Calculated properties

[PBE+D3] In in P63/mmc, (10-10) surface, 8.7 Å film: work function = 3.92 eV [experiment: In (I4/mmm): work function 4.12 eV]
[DFT (PBE)] Mg5Al3 in Amm2: density of states within about 0.4 eV of the Fermi level = 0.420 states/eV per atom
[PET-MAD-S 1.6 (machine-learned potential)] orthorhombic WMo2 intermetallic in Fmmm: energy of formation = 0.00 eV per atom
[SevenNet-l3i5+D3(BJ) (machine-learned potential)] cubic Y2O3 in Ia-3, Sc substituting for Y (site 2 of 2), 1 in 16: substitution energy = 0.18 eV
[DFT (PBE)] Ca4CTeI2 in C2/m: mean electron mass = 0.49 electron masses
[DFT (r2SCAN)] orthorhombic SiCO4 in C222_1: calculated widest gap near the Fermi level = 7.280 eV, calculated gap between filled and empty levels = 7.280 eV
[EAM (force field)] L10 CuAu in P4/mmm, (110) surface, 8.1 Å thin film: surface energy = 1.41 J/m²
[SevenNet-0 (machine-learned potential)] NaCl-type YSb: volume = 30.1 Å³ per atom [experiment: volume 29.28 Å³/atom (diffraction)]